| Compound | Symmetry | expt. | Functional | Result |
|---|---|---|---|---|
| Cu(BF4)F | #15 | - | r2SCAN | calculated least direct gap 1.63 eV |
| SrBi2Te4 | #166 | - | HSE06 | calculated least direct gap 1.00 eV |
| Al2(CN2)3 | #167 | - | HSE06 | calculated least direct gap 4.20 eV |
| InGa3N4 | #8 | InGa3N4 (alloy, P63mc): band gap 2.55 eV (film, 105 nm, 295 K, optical transmission) | HSE06 | calculated least direct gap 2.18 eV; calculated band gap with spin-orbit coupling 2.18 eV |
| Mg2V4O9 | #15 | - | HSE06 | calculated least direct gap 2.14 eV |
| strontium pyrotantalate (Sr2Ta2O7) | #63 | band gap 4.5 eV | HSE06 | calculated least direct gap 4.50 eV; density 6.99 g/cm³; energy above competing phases -21 meV/atom |
| ZnBeTe2 | #122 | - | HSE06 | calculated least direct gap 2.86 eV; calculated band gap with spin-orbit coupling 2.49 eV |
| In2SbAs | #122 | InAs0.50Sb0.50 (alloy, zinc blende, F-43m): band gap 0.11 eV (film, 5 K, magneto-infrared transmission) | HSE06+D3 | calculated least direct gap 0.54 eV; density 5.86 g/cm³; energy above competing phases 11 meV/atom |
| BeB2C2 | #59 | - | HSE06 | calculated least direct gap 1.65 eV |
| MgSiTeO6 | #163 | - | HSE06 | calculated least direct gap 5.44 eV |
| Cu2ZnGeTe2Se2 | C2 | - | HSE06 | calculated least direct gap 0.73 eV; calculated band gap with spin-orbit coupling 0.57 eV |
| Ba3AlP3 | Cmce | - | HSE06 | calculated least direct gap 1.39 eV |
| FeSbSe | P21/c | - | HSE06 | calculated least direct gap 1.46 eV |
| CdGaAsS | #160 | - | HSE06+D3 | calculated least direct gap 1.60 eV; density 5.19 g/cm³; energy above competing phases 12 meV/atom |
| chalcopyrite AgInS2 | I-42d | band gap 1.9 eV (chalcopyrite, 298 K, low-temperature form), band gap 1.86 eV (300 K, polarized electroreflectance), density 5 g/cm³ (chalcopyrite, low-temperature form) | r²SCANh | calculated least direct gap 1.47 eV; calculated band gap with spin-orbit coupling 1.46 eV; density 4.85 g/cm³; energy above competing phases -40 meV/atom |
| Au2(SeO3)2(SeO4) | #36 | - | HSE06 | calculated least direct gap 2.81 eV |